Calculated properties

Ta₂AlC MAX phase, on the r2SCAN structure
functional: RPA
bulk modulus: 202 GPa
observed: bulk modulus 251 GPa (MAX phase)

Li2B4O7 (I41cd)
functional: r2SCAN, Reuss's bound, as under hydrostatic pressure
bulk modulus: 40 GPa

skutterudite CeFe₄P₁₂
functional: r2SCANh
bulk modulus: 166 GPa
observed: bulk modulus 162 GPa (filled skutterudite, high-pressure X-ray diffraction)

rocksalt RbBr (Fm3̄m)
functional: r2SCANh
bulk modulus: 14 GPa
observed: bulk modulus 13.4 GPa (NaCl structure)

rocksalt PbSe (Fm3̄m)
functional: vdW-DF-cx
bulk modulus: 54 GPa
observed: bulk modulus 47.9 GPa (rock salt, 298 K, high-pressure neutron powder diffraction)

BiMn₂O₅ (Pbam)
functional: HSE06, Reuss's bound, as under hydrostatic pressure
bulk modulus: 130 GPa
observed: bulk modulus 138 GPa (synchrotron powder XRD in diamond anvil cell)

CrOCl (Pmmn)
functional: r2SCAN+U+rVV10, Reuss's bound, as under hydrostatic pressure
bulk modulus: 32 GPa
observed: bulk modulus 29 GPa (orthorhombic FeOCl-type layered ambient phase, single crystal, single-crystal x-ray diffraction in diamond anvil cell)

spinel-type K₂Cd(CN)₄
functional: r2SCANh
bulk modulus: 17 GPa

Ca2CuO3 (Immm)
functional: HSEsol
bulk modulus: 131 GPa

CsCl-type MgAg
functional: BEEF-vdW
bulk modulus: 59 GPa
observed: bulk modulus 67.6 GPa (beta', single crystal, 150 K, from single-crystal elastic constants)

Cs2AgBiCl6 double perovskite (Fm-3m)
functional: revPBE
bulk modulus: 17 GPa

galena (PbS)
functional: LAK
bulk modulus: 53 GPa
observed: bulk modulus 58.6 GPa (galena, 298 K, adiabatic, from single-crystal constants)

MgCu2-type LaAl₂
functional: revPBE
bulk modulus: 64 GPa
observed: bulk modulus 69 GPa

α-Ti₃AlC₂
functional: DFT-PBE
bulk modulus: 158 GPa
observed: bulk modulus 165 GPa (295 K)

Fe2As (P4/nmm)
functional: rev-vdW-DF2
bulk modulus: 154 GPa
observed: bulk modulus 168.6 GPa (high-pressure synchrotron X-ray diffraction)

rhombohedral B₄C
functional: rVV10
bulk modulus: 225 GPa
observed: bulk modulus 254 GPa (rhombohedral, 298 K)

HfB₂O₅ (P2₁/c)
functional: DFT (LDA)
bulk modulus: 247 GPa
observed: bulk modulus 223 GPa (single crystal, synchrotron single-crystal X-ray diffraction in a diamond anvil cell)

ErPdSb (F-43m)
functional: vdW-DF3-opt2
bulk modulus: 98 GPa

inverse spinel NiFe2O4 (Imma)
functional: rev-vdW-DF2
bulk modulus: 180 GPa
observed: NiFe2O4 (Fd-3m): bulk modulus 198.2 GPa

inverse spinel MgFe₂O₄ (Imma)
functional: r2SCAN+D4
bulk modulus: 185 GPa
observed: MgFe2O4 (spinel, Fd-3m): bulk modulus 170.5 GPa (300 K, powder XRD equation of state)

CaB₆ (Pm3̄m)
functional: PBE+D3
bulk modulus: 155 GPa
observed: bulk modulus 170 GPa (powder, synchrotron XRD in a diamond anvil cell at room temperature)

galenobismutite (PbBi₂S₄)
functional: HSEsol, Reuss's bound, as under hydrostatic pressure
bulk modulus: 25 GPa
observed: bulk modulus 51 GPa (galenobismutite, single crystal, third-order Birch-Murnaghan fit to 20.9 GPa, X-ray diffraction under pressure)

Ca₃Ga₃TaSi₂O₁₄ (P321)
functional: optB88-vdW
bulk modulus: 108 GPa

hcp CrH
functional: r2SCAN0
bulk modulus: 91 GPa
observed: bulk modulus 248 GPa (298 K, DAC XRD compression)

half-Heusler ZrCoSb
functional: optB88-vdW
bulk modulus: 137 GPa
observed: bulk modulus 135 GPa

ZnAl2O4 spinel (Fd-3m)
functional: LAK
bulk modulus: 210 GPa
observed: bulk modulus 204 GPa (spinel, powder, 298 K, isothermal, third-order Birch-Murnaghan fit, high-pressure X-ray diffraction)

hexagonal close-packed Mg
functional: PBEsol, Reuss's bound at 300 K, on the crystal relaxed again in that
bulk modulus: 34 GPa
observed: bulk modulus 35.4 GPa (isothermal)

bismuthinite (Bi2S3) (Pnma)
functional: MS2, Reuss's bound, as under hydrostatic pressure
bulk modulus: 27 GPa
observed: bulk modulus 38.9 GPa (powder, pressure-volume equation of state)

diopside (CaMgSi₂O₆)
functional: LAK, Reuss's bound, as under hydrostatic pressure
bulk modulus: 117 GPa
observed: bulk modulus 113 GPa (clinopyroxene, elasticity measurement)

bcc Cr
functional: DFT (r2SCAN)
bulk modulus: 106 GPa
observed: bulk modulus 160.3 GPa (293 K)

chalcopyrite CdSnAs2 (I-42d)
functional: HSE06+D3
bulk modulus: 62 GPa

YbAgGe (P6̄2m)
functional: HSE06+D3
bulk modulus: 76 GPa